Calculated properties

In experiments on VB2 (hexagonal, P6/mmm), the formation enthalpy is -203.9 kJ/mol. According to r2SCAN meta-GGA, VB2 [R-3m] has a ΔHf of -0.68 eV per atom.
According to DD-r2SCANH with spin-orbit coupling, 2H beta-GaSe has a lowest direct band-to-band transition energy minus band gap in DD-r2SCANH of 0.00 eV.
At the DFT (PBE) level, LiMgN [Pnma] shows an atomic volume of 10.6 Å3/atom.
At the r2SCAN meta-GGA level, Mo5Sb4 [I4/m] shows an atomic volume of 19.8 Å3/atom.
At the DFT (PBE) level, Yb2SbF7 [Cmcm] shows a calculated band gap of 0.06 eV.
According to r2SCAN meta-GGA, LiHgMoO4 [P-1] has a theoretical density of 5.70 g cm⁻³ and a decomposition energy (negative if stable) of 18 meV/atom.
At the r2SCAN+rVV10 level, K2TaTcN4 [P2_1] shows a ΔHf of -0.63 eV per atom.
According to r2SCAN meta-GGA, NdMn6GaSn5 [P-6m2] (remark: 4f moments left out) has a max. atomic moment of 3.78 μB, a spontaneous magnetization of 0.00 T, a magnitude of the spin polarization at the Fermi level of 0.0 % and a ferromagnetic stabilization energy relative to the lowest competing magnetic order of -10 meV per magnetic atom.
At the HSE06 hybrid DFT level, K2C2O5 [P2_1] shows a calculated min. direct gap of 7.00 eV.
According to HSE06 hybrid DFT, Tl2PdI2Br4 [I4/mmm] has a calculated min. direct gap of 1.11 eV.
At the r2SCAN+rVV10 level, BaBi2O6 [P-31m] shows an atomic volume of 17.2 Å3/atom.
According to r2SCAN meta-GGA, SrCaMnSb2 [Cc] has a magnetic moment of 0.00 Bohr magnetons per atom.
According to HSE06 hybrid DFT, NiZrTiS4 [Cm] has a calculated min. direct gap of 0.57 eV.
At the r2SCAN+rVV10 level, RuClF4 [C2/m] shows a max. atomic moment of 1.49 μB, a spontaneous magnetization of 0.00 T and a ferromagnetic stabilization energy relative to the lowest competing magnetic order of -11 meV per magnetic atom.
According to r2SCAN meta-GGA, CaCo2Zn2 [I4/mmm] has an atomic volume of 16.6 Å3/atom.
At the r2SCAN meta-GGA level, Ho6OsAu2 [P-62m] shows a theoretical density of 11.65 g cm⁻³, a decomposition energy (negative if stable) of 18 meV/atom and a total density of states (TDOS) at EF of 1.03 per eV per atom.
According to G0W0 with the Bethe-Salpeter equation (from r2SCAN), Na2TiO3 [C2/c] has a calculated optical gap E_opt from G_0W_0 plus the Bethe-Salpeter equation of 4.48 eV, a lowest zero-momentum exciton energy EX (G0W0/BSE) of 4.58 eV and a calculated Eb of the optical-gap exciton of 1.94 eV.
According to r2SCAN meta-GGA, Rb3NaPd2H4 [P2_1/m] has a high-frequency dielectric constant ε∞ (r2SCAN) of 5.48.
At the r2SCAN+U level, Li5Co2MnO8 [P-1] shows a ΔHf of -1.86 eV per atom.
At the HSE06 hybrid DFT level, Si5TeO12 [C2] shows a calculated band gap of 5.70 eV.
According to mBJ, Li2CdGeS4 [Pmn21] has a calculated minimum direct gap minus fundamental gap with the modified Becke–Johnson potential of 0.00 eV.
According to HSE06 hybrid DFT, Cs2AgScCl6 [Fm-3m] has a calculated min. direct gap of 4.92 eV.
At the r2SCAN+U level, FeScF6 [R-3] shows a max. atomic moment of 4.12 μB, a spontaneous magnetization of 0.00 T and a ferromagnetic stabilization energy relative to the lowest competing magnetic order of -2 meV per magnetic atom.
According to r2SCAN+U+rVV10, V8O7F2 [R-3m] has an atomic volume of 10.3 Å3/atom.
According to r2SCAN meta-GGA, Eu3Cu2P2N [I4/mmm] has a ΔHf of -0.94 eV per atom.
At the DFT (PBE) level, K2PtP2 [Cmcm] shows a theoretical density of 4.36 g cm⁻³, a decomposition energy (negative if stable) of 210 meV/atom, a cohesive energy Ec of 3.19 eV per atom and a total density of states (TDOS) at EF of 0.66 per eV per atom.
According to r2SCAN meta-GGA, VRuRhZn [P4/nmm] has an atomic volume of 13.2 Å3/atom.
At the r2SCAN+rVV10 level, Tl4HgTe3 [I4/mcm] shows a calculated band gap of 0.00 eV.
At the DFT (PBE) level, RbLaO2 [R-3m] shows a ΔHf of -2.59 eV per atom.
Experiment gives Ca3SiO (Pnma) a volume of 20.98 Å³/atom (diffraction). According to DFT (PBE), cubic inverse perovskite Ca3SiO has an atomic volume of 21.0 Å3/atom.
According to r2SCAN meta-GGA, NaTl2GaF6 [Fm-3m] has an atomic volume of 14.8 Å3/atom.
At the r2SCAN meta-GGA level, V2ClF3 [R-3m] shows a magnetic moment of 0.00 Bohr magnetons per atom.